Simulation summary

compound	symmetry	case	functional	V/N [Å³ per atom]	measured
As3B2GaInSb	Cm, #8	-	PBEsol	19.9	-
Nb2Sb3Ta	Imm2, #44	-	r2SCAN	21.2	-
Ti3Co2Cu	P-3m1	-	r2SCAN	13.7	-
Na3LiSe2	P-4m2	-	SevenNet-l3i5+D3(BJ) (machine-learned potential)	23.3	-
Ge2IrMnY	F222, #22	-	r2SCAN	17.5	-
high-pressure orthorhombic iron tetraphosphide	-	-	LAK	14.6	volume 14.13 Å³/atom (diffraction)
Y2Ga	I4/mmm	-	MACE-MPA-0 (machine-learned potential)	26.7	-
C4HfSiZr2	P3m1, #156	-0.75% biaxial strain parallel to (11-20)	LDA	14.2	-
CdI2-type silicon(IV) sulfide	P-3m1, #164	at a pressure of 4.5 GPa	r²SCAN+D4	16.6	SiS2 (I-42d) at ambient pressure: volume 21.34 Å³/atom (diffraction)
FeOsRhGe	F-43m	-	r2SCAN	13.5	-
BiCsLi2	Pmmn, #59	-	rMS-RPBEl	35.7	-
COZr2	R-3m, #166	at a pressure of 4 GPa	PBEsol	12.1	-
AlAu2InS2Se2	C2, #5	-	SevenNet-l3i5 (machine-learned potential)	25.7	-
C3HfNbW	I4mm, #107	-	r2SCAN	11.3	-
CrNb3	P4/mmm, #123	-	r2SCAN	16.3	-
Al4Pd2Zn	Cmmm, #65	-	r2SCAN	15.5	-
AsLaMoN	P4/nmm, #129	-	r2SCAN	17.8	-
Br2HY	P6_3/mmc, #194	+1.2% biaxial strain parallel to (0001)	PET-MAD-S 1.6+D3(BJ) (machine-learned potential)	22.4	-
B2CIr2Y	I4/mmm, #139	-	r²SCAN-L	12.6	-
Sn2STe	R-3m	-	r²SCAN+rVV10	27.7	-
LaNi	C2/m, #12	-	HSE06	26.4	-
Cl4CsTlZn	I4mm, #107	-	PET-MAD-S 1.6 (machine-learned potential)	29.9	-
Ba2ZnWO6	Fm-3m	-	PET-OMAD-S (machine-learned potential)	13.3	volume 13.37 Å³/atom (diffraction)
PbRb2S4Th	P2/m, #10	-	MACE-MPA-0+D3(BJ) (machine-learned potential)	29.7	-
PtRu2Ta	I-4m2, #119	-	MACE-MPA-0 (machine-learned potential)	15.2	-
AlCNSi	P3m1, #156	+2.4% biaxial strain parallel to (0001)	LDA	10.6	-
PbSe4Sn2Zn	Pmmm, #47	-	MACE-MPA-0 (machine-learned potential)	26.1	-
CaCl6CsLa	P312, #149	-	PET-MAD-S 1.6 (machine-learned potential)	38.1	-
Hf2Mo	Cmcm, #63	uniaxial strain ∥ [010]: -1%	MACE-MPA-0 (machine-learned potential)	19.8	-
C4HfMoSi2	P3m1, #156	-1% biaxial strain parallel to (0001)	SOGGA11	12.2	-
HfO8Sn3	Immm, #71	-	PET-OMat-S (machine-learned potential)	12.7	-
BiSb3P4Te4	P1	-	LDA	28.5	-